DFT results

When a two-dimensional (2D) nanosheet of tungsten ditelluride (WTe2) is calculated with rev-vdW-DF2, the electron affinity is 3.67 eV. When InScZnO4 (R3m, #160) ([11-20] axis strained uniaxially by -2%) is calculated with DFT-LDA, the hole mass (harmonic mean over directions) is 1.758 m_e, the energy relative to the unstrained cell is 2.416 meV/atom and the uniaxial stress, positive in tension is -3.154 GPa. We ran rigid-ion Morse (force field) on cuprous oxide (Cu2O) (Pn-3m, #224) and found that its volume is 13.0 Å³ per atom. Measurements on it find a volume of 12.96 Å³/atom (diffraction). We ran MACE-MPA-0 (machine-learned potential) on SiCO4 (P4/nbm) and found that its lowest optical phonon at the zone centre (negative if imaginary) is -99.30 cm⁻¹. We ran GW (G0W0 from PBE) on HfSnO4 (Cmmm, #65) (under uniaxial strain of +3% in the [100] direction, other dimensions fixed) and found that its calculated smallest direct gap is 3.337 eV. When InAlN2 (P-6m2) is calculated with DFT (PBE), the formation energy is -0.26 eV per atom. When InAlO3 (R32, #155) ([1-100] axis strained uniaxially by +3%) is calculated with HSE06@PBE, the calculated smallest direct gap is 4.288 eV. We ran DFT (PBE) on B1 lead telluride ([111] axis strained uniaxially by -0.75%) and found that its lattice constant a is 6.564 Å, its density is 7.864 g/cm³, its mean distance to the nearest neighbour is 3.282 Å, its shortest distance from Pb to its first shell of neighbours is 3.282 Å, its longest distance from Pb to its first shell of neighbours is 3.282 Å and its mean transverse strain is 0.254 %. Experimentally, unstrained PbTe (Fm-3m) has a = 6.45 Å (286 K). Experimentally, unstrained PbTe (cubic, Fm-3m) has a density of 8242 kg/m³ (300 K). We ran HSE06@PBE on Na4ZnPAs (R3m, #160) and found that its calculated band gap is 1.33 eV. When SrPbF4 (R-3m, #166) is calculated with DFT (PBE), the bulk modulus is 66 GPa. We ran DFT (PBEsol) on SmY (P4/mmm, #123) and found that its density is 6.229 g/cm³, its mean distance to the nearest neighbour is 3.523 Å, its lattice constant a is 3.523 Å, its lattice constant c is 5.140 Å and its mean distance from the Y site to its 12 nearest neighbours is 3.560 Å. We ran PET-OMat-S+D3(BJ) (machine-learned potential) on BaTi2O5 (C2) (-2.4% biaxial strain in the (100) plane) and found that its volume is 12.5 Å³ per atom. As measured, unstrained BaTi2O5 (C2) has a volume of 12.70 Å³/atom (293 K, diffraction).